Calculated properties

Compound, Space group, Case, Functional, Remark, Result, experimental value
ZrVW, Imma, +1.2% biaxial strain in the (010) plane, DFT (PBEsol), -, density of states within about 0.2 eV of the Fermi energy 1.240 states/eV per atom, -
chromium disilicide, "P6_422, No. 181", biaxially strained by -1.5% in the (0001) plane, SevenNet-0 (machine-learned potential), -, softest optical mode frequency at q = 0 (negative if unstable) 114.5 cm-1, -
Nb4TaN5, "Amm2, No. 38", biaxially strained by -0.8% in the (001) plane, r2SCAN meta-GGA, -, density of states within about 0.2 eV of the Fermi energy 0.074 states/eV per atom; E(ε) − E(0) 3.472 meV atom⁻¹; mean in-plane stress (negative in compression) -6.110 GPa, -
Nb2ZrHfO8, "Pm, No. 6", "+1.5% [001] uniaxial strain, lateral dimensions fixed", DFT (PBEsol), doubtful, density of states within about 0.4 eV of the Fermi energy 0.426 states/eV per atom, -
AgNiSi4, "P4/mmm, No. 123", biaxially strained by -2% in the (001) plane, DFT (PBEsol), -, V/N 15.2 Å³/atom, -
NaH2AlCO5, Imma, +2% uniaxial strain along [001], DFT (PBEsol), -, maximum distance from Na to its first-shell neighbors 2.446 Å; average lateral strain -0.752 %, -
cubic perovskite barium ruthenate, -, -, DFT (PBEsol), doubtful, maximum atom-resolved spin moment 1.119 μB, -
rock-salt YAs, Fm-3m, -, r2SCAN meta-GGA, -, V/N 24.7 Å³/atom, volume 24.21 Å³/atom (diffraction)
Sn2GeSiO8, "I-4, No. 82", biaxially strained by +0.8% in the (110) plane, MACE-MPA-0+D3(BJ) (machine-learned potential), -, E(ε) − E(0) 1.061 meV atom⁻¹; mean in-plane stress (negative in compression) 2.023 GPa, -
Sn2Si2CGe3, "R3m, No. 160", at p = 3 GPa, SCAN, -, density of states within about 0.2 eV of the Fermi energy 0.186 states/eV per atom, -
GaInSe2, "P-6m2, No. 187", biaxially strained by +0.8% in the (0001) plane, PBEsol+D3(BJ), -, hole effective mass m_h* harmonically averaged over directions 0.156 m_e, -
L21 SnCoCu2, -, at p = 8 GPa, DFT (PBEsol), -, density of states within about 0.2 eV of the Fermi energy 0.740 states/eV per atom; average v_F 4.300 10⁵ m/s; spin polarization near the Fermi level -26.95 %; maximum atom-resolved spin moment 0.471 μB, -